Computed values

r²SCAN run on La3Ir (Pnma, no. 62) finished: highest mode slope = 2.5 cm-1/GPa, highest mode Gruneisen parameter = 0.70, least Gruneisen parameter of modes from 50 cm-1 = -0.3, bulk modulus = 37 GPa
r²SCAN run on BaCu2O3 (Cmmm, no. 65) finished: highest mode slope = 4.3 cm-1/GPa, highest mode Gruneisen parameter = 0.61, least Gruneisen parameter of modes from 50 cm-1 = -0.4, bulk modulus = 85 GPa
r²SCAN run on ZnGa2SiAs4 (I-42m, no. 121) finished: highest mode slope = 6.3 cm-1/GPa, highest mode Gruneisen parameter = 1.22, least Gruneisen parameter of modes from 50 cm-1 = -0.9, bulk modulus = 75 GPa
r²SCAN run on La2NTeF (I-4m2, no. 119) finished: highest mode slope = 4.3 cm-1/GPa, highest mode Gruneisen parameter = 0.67, least Gruneisen parameter of modes from 50 cm-1 = 0.67, bulk modulus = 67 GPa
r2SCAN+rVV10 run on Cs2Se3 (Cmc21) finished: highest mode slope = -0.3 cm-1/GPa, highest mode Gruneisen parameter = -0.02, least Gruneisen parameter of modes from 50 cm-1 = -0.2, bulk modulus = 14 GPa
r²SCAN run on A15 V3Co finished: highest mode slope = 2.5 cm-1/GPa, highest mode Gruneisen parameter = 1.53, least Gruneisen parameter of modes from 50 cm-1 = 0.98, bulk modulus = 228 GPa
r2SCAN+U run on Mg2TaMoO6 (R3, no. 146) finished: highest mode slope = 3.8 cm-1/GPa, highest mode Gruneisen parameter = 0.88, least Gruneisen parameter of modes from 50 cm-1 = 0.76, bulk modulus = 183 GPa
r²SCAN run on CaCu2Sn2 (C2/m, no. 12) finished: highest mode slope = 4.8 cm-1/GPa, highest mode Gruneisen parameter = 1.52, least Gruneisen parameter of modes from 50 cm-1 = 1.3, bulk modulus = 69 GPa
r²SCAN run on Co3NiSi8 (Pm-3m, no. 221) finished: highest mode slope = 4.0 cm-1/GPa, highest mode Gruneisen parameter = 1.91, least Gruneisen parameter of modes from 50 cm-1 = 1.41, bulk modulus = 193 GPa
r2SCAN+rVV10 run on LaCoSi (P4/nmm, no. 129) finished: highest mode slope = 3.4 cm-1/GPa, highest mode Gruneisen parameter = 0.48, least Gruneisen parameter of modes from 50 cm-1 = 0.18, bulk modulus = 50 GPa
r2SCAN+U run on PbMnO(BO3) (Pnma, no. 62) finished: highest mode slope = -4.5 cm-1/GPa, highest mode Gruneisen parameter = -0.17, bulk modulus = 49 GPa
r²SCAN run on Sr3BiO6 (R-3, no. 148) finished: highest mode slope = 7.6 cm-1/GPa, highest mode Gruneisen parameter = 1.12, least Gruneisen parameter of modes from 50 cm-1 = -0.8, bulk modulus = 84 GPa
r2SCAN+rVV10 run on SbSiTe3 (R-3, no. 148) finished: highest mode slope = 3.4 cm-1/GPa, highest mode Gruneisen parameter = 0.15, least Gruneisen parameter of modes from 50 cm-1 = 0.1, bulk modulus = 22 GPa
r2SCAN+U+rVV10 run on titanium(III) oxide chloride (Pmmn, no. 59) finished: highest mode slope = 8.0 cm-1/GPa, highest mode Gruneisen parameter = 0.40, least Gruneisen parameter of modes from 50 cm-1 = -0.6, bulk modulus = 30 GPa; vs experiment: bulk modulus = 31 GPa (orthorhombic layered oxyhalide, ambient-pressure phase, 300 K, synchrotron x-ray powder diffraction)
r²SCAN run on Ti5VC6 (C2/m, no. 12) finished: highest mode slope = 3.0 cm-1/GPa, highest mode Gruneisen parameter = 1.11, least Gruneisen parameter of modes from 50 cm-1 = 1.11, bulk modulus = 273 GPa
r²SCAN run on NbRu (P4/mmm, no. 123) finished: highest mode slope = 2.5 cm-1/GPa, highest mode Gruneisen parameter = 4.10, least Gruneisen parameter of modes from 50 cm-1 = 3.6, bulk modulus = 239 GPa